{"compound": "BeAlF5", "space_group": "Cmc21, orthorhombic", "method": "r2SCAN+rVV10", "lowest optical phonon frequency at Γ [1/cm]": 76, "top of the phonon spectrum at Γ with the LO–TO correction applied [1/cm]": 958}
{"compound": "C15 YNi2", "method": "r2SCAN, from the optical spectrum", "ω_p,intra [eV]": 3.02}
{"compound": "LiZnGa", "space_group": "Pnma, orthorhombic", "method": "a learned potential, on slabs that it relaxed and DFT didn't", "average surface energy of the equilibrium crystal shape from slabs relaxed with a machine-learned potential rather than DFT [J m-2]": 0.90, "Wulff area fraction of the main facet family from slabs relaxed with a machine-learning potential but not with DFT [%]": 19, "flatness of the Wulff polyhedron based on surface slabs relaxed only with a machine-learned force field": 1.27, "equilibrium crystal shape (ECS) elongation from MLFF-relaxed slabs without DFT relaxation": 1.06, "equilibrium morphology sphericity (slabs optimised by ML potential, not by DFT)": 0.95}
{"compound": "CuBe2BS4", "space_group": "I-4, tetragonal", "system": "compare: mixture", "method": "DFT (PBEsol)", "volume V from the PBE functional revised for solids (PBEsol) [A^3/atom]": 14.02, "E_f (PBEsol) [eV per atom]": -0.724}
{"compound": "AcBiBr", "space_group": "Cmcm, orthorhombic", "method": "vdW-DF3-opt2", "average volume per atom [A^3/atom]": 35.5}
{"compound": "Th3Si4", "space_group": "P-4m2", "method": "r2SCAN meta-GGA", "average volume per atom [A^3/atom]": 22.7}
{"compound": "caesium hexafluoroarsenate", "space_group": "R-3, rhombohedral", "method": "r2SCAN meta-GGA", "net spin moment [μ_B/atom]": 0.00}
{"compound": "NaNiAs", "space_group": "P4/nmm, tetragonal", "method": "r2SCAN meta-GGA", "formation energy from the elements [eV per atom]": -0.43}
{"compound": "Cs2CaSnO4", "space_group": "P21/m, monoclinic", "method": "DD-r2SCANH with spin-orbit coupling", "bandgap difference (lowest direct − fundamental, DD-r2SCANH) [eV]": 0.04}
{"compound": "PdAgH", "space_group": "R3m, rhombohedral", "method": "isotropic Eliashberg theory in r2SCAN", "superconducting critical temperature T_c (isotropic Migdal–Eliashberg, r2SCAN) [K]": 0.1}
{"compound": "fluorite-type yttrium(II) hydride", "method": "r2SCAN meta-GGA", "electrical resistivity due to phonon scattering at room temperature in the direction of highest conductivity, calculated with r²SCAN [μΩ cm]": 15.97, "ratio of the largest to the smallest principal resistivity calculated with r2SCAN": 1, "phonon contribution to the resistivity at 77 K (Ziman formula, r2SCAN meta-GGA) [μΩ cm]": 2.08, "temperature coefficient of the phonon-limited resistivity at room temperature in r2SCAN [% per K]": 0.415, "Drude scattering time τ at room temperature [fs]": 13.6, "Drude plasma frequency calculated with r2SCAN [eV]": 4.75, "experiment": "YH2 (Fm-3m): plasma energy = 4.45 eV (film, ellipsometry)"}
{"compound": "NaSn", "space_group": "P4/mmm", "method": "DFT (PBEsol)", "average volume per atom [A^3/atom]": 25.3, "experiment": "NaSn (I41/acd): volume = 29.85 Å³/atom (295 K, diffraction)"}
{"compound": "Rb2PtSe2", "space_group": "Immm, orthorhombic", "method": "r2SCAN meta-GGA", "high-frequency relative permittivity": 5.42}
{"compound": "SbS2", "space_group": "C2/m, monoclinic", "method": "HSE06 hybrid DFT", "calculated band gap [eV]": 1.79}
{"compound": "HgBeGeSe4", "space_group": "I-4", "method": "r2SCAN's bands with HSE06's correction to the gap (with spin-orbit coupling)", "calculated band gap with SOC [eV]": 1.63}
{"compound": "MgScAl3SiN6", "space_group": "P21", "method": "r2SCAN meta-GGA", "formation energy from the elements [eV per atom]": -1.57}